Computed values

| formula | symmetry | system | functional | remark | result | experiment |
|---|---|---|---|---|---|---|
| vanadium diselenide (VSe2) | - | free-standing 2D crystal | HSE06 | - | theoretical E_gap 1.01 eV | - |
| monoclinic KO3Cl | P21/m | - | HSE06@PBE | - | theoretical E_gap 7.15 eV | band gap = 8.0 eV (reflection and photoemission yield spectra) |
| HAlO2 | - | sheet, -1.2% uniaxial strain in its plane, at right angles to a shortest lattice vector | HSEsol | doubtful: the run may have ended in a false, metastable or unconverged electronic or spin state | valence band maximum below the vacuum level 6.95 eV | - |
| AuScO2 | #194 | +3% biaxial (0001) strain at constant perpendicular cell length | HSE06 | doubtful: the step to a band edge, which was taken from another method's bands, may not hold here | theoretical E_gap 3.35 eV | - |
| Zn3SeTe2 | #156 | - | LDA | - | bulk modulus 59 GPa | - |
| AgTe3 | #229 | ε = +1.5% along [111], all other strain components zero | PBE | - | E(ε) − E(0) 1.450 meV/atom; uniaxial tensile stress (negative in compression) 1.028 GPa | - |
| zinc silicon nitride (ZnSiN2) | #160 | (0001) biaxial strain, ε = +1.2% | PBE | - | theoretical E_gap 0.62 eV | - |
| CaZnO2 | #12 | - | LDA | - | electron effective mass m* 0.35 m₀ | - |
| wurtzite GaP | P63mc | +0.75% biaxial strain in the (0001) plane | r²SCAN | - | lowest Γ-point phonon frequency excluding acoustic modes (imaginary reported as negative) 81.95 1/cm; direction-averaged optical dielectric constant 9.240; static refractive index n(0) averaged over directions 3.040 | unstrained GaP (F-43m): electronic permittivity = 9.1 (optical dielectric constant), refractive index = 3.2 (298 K) |
| Ta2Cr3NbC6 | #47 | uniaxial strain ε = +0.75% along [010] | PBEsol | - | first-shell Nb bond distance (max.) 2.167 Å; mean transverse normal strain -0.097 % | - |
| EuZn2PAs | #156 | - | PBEsol | - | formation enthalpy -0.72 eV/atom | - |
| MnFeCo3Ni3 | #115 | +2% biaxial (001) strain at constant perpendicular cell length | PBE | - | mean nearest-neighbor separation 2.519 Å; shortest Ni–X distance (X in the first shell) 2.509 Å; first-shell Ni bond distance (max.) 2.568 Å | - |
| LaNiAl3 | I4mm | - | PET-OMat-S (machine-learned potential) | - | Hill shear modulus 43.89 GPa; E_Hill 111.7 GPa; elastic constant C11 138.8 GPa; elastic constant C12 36.45 GPa; elastic constant C13 65.74 GPa; elastic constant C33 126.3 GPa | - |
| In3GaSe4 | P3m1 | - | PET-OMAD-S+D3(BJ) (machine-learned potential) | - | elastic constant C44 8.17 GPa | - |
| B2 RuGa | Pm-3m | on the lattice of RuAl | RPBE | - | electronic density of states near the Fermi level (within about 0.2 eV) 0.898 states/eV per atom; average Fermi velocity 4.767 10⁵ m/s | - |
| CoNbSi2 | Pmmm | - | PET-OMat-S (machine-learned potential) | - | cell volume per atom 13.4 Å3/atom | - |